{"formula": "Ag2PtCl6 (silver hexachloroplatinate)", "sg": "Fm-3m", "xc": "r2SCAN", "hole effective mass mh* harmonically averaged over directions [m0]": 1.718}
{"formula": "ClCu2I", "sg": "P-4m2", "xc": "PBEsol", "hole effective mass mh* harmonically averaged over directions [m0]": 0.514, "Voigt–Reuss–Hill shear modulus [GPa]": 13.45, "Young's modulus E in the Hill approximation [GPa]": 37.21, "highest Γ-point phonon frequency of the simulation cell [cm⁻¹]": 212.3, "Poisson's ratio (Voigt–Reuss–Hill average)": 0.383, "longitudinal wave velocity of the polycrystalline aggregate [km/s]": 3.627}
{"formula": "cubic rubidium telluride", "xc": "r2SCAN+D4", "remark": "doubtful", "hole effective mass mh* harmonically averaged over directions [m0]": 2.459}
{"formula": "beta-silicon carbide", "case": "uniaxial strain ∥ [001]: -1%", "xc": "PBEsol", "hole effective mass mh* harmonically averaged over directions [m0]": 0.492, "Voigt–Reuss–Hill shear modulus [GPa]": 188.0, "Young's modulus E in the Hill approximation [GPa]": 441.5, "E_strained − E_unstrained [meV/atom]": 1.068, "uniaxial stress (+ tensile, − compressive) [GPa]": -3.127, "experiment": "unstrained SiC (3C, F-43m): hole mass = 0.45 m_e; unstrained SiC (beta, F-43m): Young's modulus = 410 GPa (ceramic, sintered); unstrained SiC (β, cubic, F-43m): shear modulus = 168.3 GPa"}
{"formula": "AlBN2", "sg": "P-4m2", "case": "+2% (110) biaxial strain, out-of-plane dimension fixed", "xc": "optB88-vdW", "hole effective mass mh* harmonically averaged over directions [m0]": 0.703, "E_strained − E_unstrained [meV/atom]": 11.82, "average in-plane normal stress (+ tensile, − compressive) [GPa]": 11.38}
{"formula": "AlGa2NP2", "sg": "Cm", "xc": "PBEsol", "hole effective mass mh* harmonically averaged over directions [m0]": 0.483, "Voigt–Reuss–Hill shear modulus [GPa]": 59.83, "Young's modulus E in the Hill approximation [GPa]": 150.9, "Poisson's ratio (Voigt–Reuss–Hill average)": 0.261, "theoretical Vickers hardness (Hv, empirical model) [GPa]": 9.035}
{"formula": "mercury magnesium sulfide (HgMg2S3)", "sg": "P3m1", "xc": "WC", "hole effective mass mh* harmonically averaged over directions [m0]": 0.352}
{"formula": "hexagonal cadmium sulphide", "xc": "r2SCAN", "hole effective mass mh* harmonically averaged over directions [m0]": 0.381, "experiment": "hole mass = 0.8 m_e (wurtzite)"}
{"formula": "scandium indium nitride (ScInN2)", "sg": "R3m", "xc": "LDA (VWN)", "hole effective mass mh* harmonically averaged over directions [m0]": 0.929}
{"formula": "Al3AsP2", "sg": "I-4m2", "xc": "r2SCAN", "hole effective mass mh* harmonically averaged over directions [m0]": 0.332}
{"formula": "BN", "sg": "F-43m", "case": "+3% biaxial strain in the (110) plane", "xc": "GFN1-xTB (tight binding)", "hole effective mass mh* harmonically averaged over directions [m0]": 0.796, "E_strained − E_unstrained [meV/atom]": 31.24, "average in-plane normal stress (+ tensile, − compressive) [GPa]": 26.81}
{"formula": "O3-NaCoO2", "sg": "R-3m", "case": "-0.5% biaxial strain in the (0001) plane", "xc": "mBJ", "remark": "doubtful", "hole effective mass mh* harmonically averaged over directions [m0]": 3.506}
{"formula": "KH (potassium hydride)", "sg": "Fm-3m", "xc": "PBE", "hole effective mass mh* harmonically averaged over directions [m0]": 1.236, "Voigt–Reuss–Hill shear modulus [GPa]": 10.61, "Young's modulus E in the Hill approximation [GPa]": 25.35, "elastic stiffness constant C11 [GPa]": 28.63, "elastic stiffness constant C12 [GPa]": 6.46, "elastic stiffness constant C44 [GPa]": 10.30}
{"formula": "antifluorite Rb2Se", "sg": "Fm-3m", "case": "-2.25% biaxial strain in the (001) plane", "xc": "PBEsol", "remark": "doubtful", "hole effective mass mh* harmonically averaged over directions [m0]": 2.155}
{"formula": "SnSiO4", "sg": "I-4", "case": "-3.6% uniaxial strain along [001], other dimensions held", "xc": "GLLB-SC", "remark": "doubtful", "hole effective mass mh* harmonically averaged over directions [m0]": 3.752}
{"formula": "zincblende zinc sulphide", "xc": "PBE+D4+U", "hole effective mass mh* harmonically averaged over directions [m0]": 0.406, "experiment": "hole mass = 0.59 m_e (zincblende, 300 K)"}
{"formula": "CdZn2S2Te", "sg": "P3m1", "xc": "r2SCAN", "hole effective mass mh* harmonically averaged over directions [m0]": 0.286}
{"formula": "tin zinc oxide (SnZnO2)", "sg": "I-42d", "xc": "mBJ", "hole effective mass mh* harmonically averaged over directions [m0]": 1.724}
{"formula": "O3-NaO2Rh", "case": "-4.5% (0001) biaxial strain, out-of-plane dimension fixed", "xc": "PBEsol", "hole effective mass mh* harmonically averaged over directions [m0]": 2.837, "E_strained − E_unstrained [meV/atom]": 56.90, "average in-plane normal stress (+ tensile, − compressive) [GPa]": -20.19}
{"formula": "cubic cadmium telluride", "case": "+0.5% biaxial strain parallel to (001)", "xc": "mBJ", "hole effective mass mh* harmonically averaged over directions [m0]": 0.299, "experiment": "unstrained CdTe (F-43m): hole mass = 0.72 mₑ (of the heavy hole)"}
{"formula": "GaBPSb", "sg": "P3m1", "case": "+2% biaxial strain in the (0001) plane", "xc": "PBEsol", "hole effective mass mh* harmonically averaged over directions [m0]": 0.219, "E_strained − E_unstrained [meV/atom]": 10.58, "average in-plane normal stress (+ tensile, − compressive) [GPa]": 4.312}
{"formula": "antifluorite lithium sulfide", "sg": "Fm-3m", "xc": "GLLB-SC", "hole effective mass mh* harmonically averaged over directions [m0]": 0.833}
{"formula": "zincblende zinc selenide", "sg": "F-43m", "xc": "LDA", "hole effective mass mh* harmonically averaged over directions [m0]": 0.199, "experiment": "hole mass = 0.6 m_e (density-of-states)"}
{"formula": "NaCl-type barium sulfide", "case": "+1.5% biaxial strain parallel to (111)", "xc": "GLLB-SC", "hole effective mass mh* harmonically averaged over directions [m0]": 0.728}
{"formula": "rutile tin dioxide", "case": "pressure: 1.5 GPa", "xc": "GLLB-SC", "hole effective mass mh* harmonically averaged over directions [m0]": 1.797}
{"formula": "sodium arsenide (NaAs3)", "sg": "R-3m", "xc": "r2SCAN", "hole effective mass mh* harmonically averaged over directions [m0]": 0.126}
{"formula": "β-cadmium indium selenide", "sg": "I-4", "xc": "PBEsol", "hole effective mass mh* harmonically averaged over directions [m0]": 0.219}
{"formula": "beryllium zinc sulfide (BeZnS2)", "sg": "P-4m2", "case": "uniaxial strain ∥ [100]: -2.4%", "xc": "LDA", "hole effective mass mh* harmonically averaged over directions [m0]": 0.424, "E_strained − E_unstrained [meV/atom]": 4.061, "uniaxial stress (+ tensile, − compressive) [GPa]": -3.298}
{"formula": "scandium gallium aluminum nitride (ScGa2AlN4)", "sg": "P-42m", "xc": "rSCAN", "hole effective mass mh* harmonically averaged over directions [m0]": 1.624}
{"formula": "potassium silver chloride (KAg3Cl4)", "sg": "Pm-3m", "xc": "PBE", "hole effective mass mh* harmonically averaged over directions [m0]": 0.870, "Voigt–Reuss–Hill shear modulus [GPa]": 9.66, "Young's modulus E in the Hill approximation [GPa]": 26.48, "highest Γ-point phonon frequency of the simulation cell [cm⁻¹]": 261.5, "Poisson's ratio (Voigt–Reuss–Hill average)": 0.371, "longitudinal wave velocity of the polycrystalline aggregate [km/s]": 3.276}
{"formula": "thallium yttrium sulfide (TlYS2)", "sg": "R-3m", "xc": "rVV10", "hole effective mass mh* harmonically averaged over directions [m0]": 0.341}
{"formula": "c-boron phosphide", "case": "-2.4% biaxial strain parallel to (001)", "xc": "LDA", "hole effective mass mh* harmonically averaged over directions [m0]": 0.277}